Simulation summary

HfSSe (P3m1), [11-20]–[1-100] shear strain: +3.6% by PBE+D3(BJ) → mean nearest-neighbor separation 2.585 angstrom, minimum distance from Hf to its nearest neighbors 2.529 angstrom, longest Hf bond length in the first coordination shell 2.691 angstrom
MgGe2TiO5 (P3m1) by r2SCAN+rVV10 (remark: doubtful) → cell length c 15.47 angstrom
RhAl3 (P4/mmm) by PET-OMat-S (machine-learned potential) → formation energy -0.49 eV atom⁻¹
2H-silver gallate by PBEsol → ρ 7.293 g/cc, mean nearest-neighbor separation 2.018 angstrom, lattice constant a 2.988 angstrom, cell length c 12.34 angstrom, minimum distance from Ag to any other atom 2.078 angstrom
Sn2GeSiTe8 (Pmmm) by PBE+D3(BJ) (remark: doubtful: it includes the strain energy of another functional's geometry) → formation energy 0.22 eV atom⁻¹
BaCd2P2 (P-3m1), +1% biaxial strain parallel to (11-20) by PW91 → calculated bandgap 0.63 eV; vs experiment: unstrained BaCd2P2 (P-3m1): band gap = 1.46 eV (powder, photoluminescence)
AlNO4 (P3221) by SevenNet-l3i5+D3(BJ) (machine-learned potential) → cell volume per atom 10.4 Å3/atom
K2NiF4-type calcium orthosilicate (I4/mmm), -1% biaxial strain parallel to (110) by LDA (remark: doubtful) → hole effective mass (harmonic mean over directions) 1.112 m_e
Na2H3CO4F (P21/m), -2% biaxial strain parallel to (010) by PBEsol → cell volume per atom 9.5 Å3/atom
MgZnAl4S8 (F-43m), at the lattice parameters of MgZnAl4Se8 by PBEsol → mean nearest-neighbor separation 2.519 angstrom, mean S-site bond distance (CN = 4) 2.535 angstrom
ordered Sb2S1.5Se1.5 (Pm), under uniaxial strain of +1% in the [010] direction, other dimensions fixed by PBE+D3(BJ) → conduction-band effective mass 0.46 m_e
Zr4TaC5 (I4/mmm), [100] axis strained uniaxially by -0.8% by PBEsol → mean density of states in a window of roughly ±0.2 eV centred on EF 0.203 states/eV per atom, strain-induced change in total energy 1.103 meV atom⁻¹, σ_uniaxial (tensile > 0) -3.465 GPa